Q: What does DFT (r2SCAN) give for lacunar spinel Mo4AlS8 (F-43m, No. 216) (at 4.5 GPa)?
A: The average volume per atom is 17.3 Å³ per atom.
Measurements on Mo4AlS8 (F-43m) at ambient pressure find a volume of 17.65 Å³/atom (diffraction).

Task: estimate the PBE+D3 result for chalcopyrite LiInSe2.
Answer: average volume per atom 25.8 Å³ per atom

Q: What does PET-OMat-S (machine-learned potential) give for TiBiFe2O6 (R3)?
A: The average volume per atom is 12.2 Å³ per atom.

Q: What does DFT-PBE give for CsFeS2 (Immm, No. 71) (remark: doubtful: it relaxed to a cell whose proportions differ from the given one's by over 8%)?
A: The average volume per atom is 29.8 Å³ per atom.
Experimentally, it has a volume of 28.79 Å³/atom (diffraction).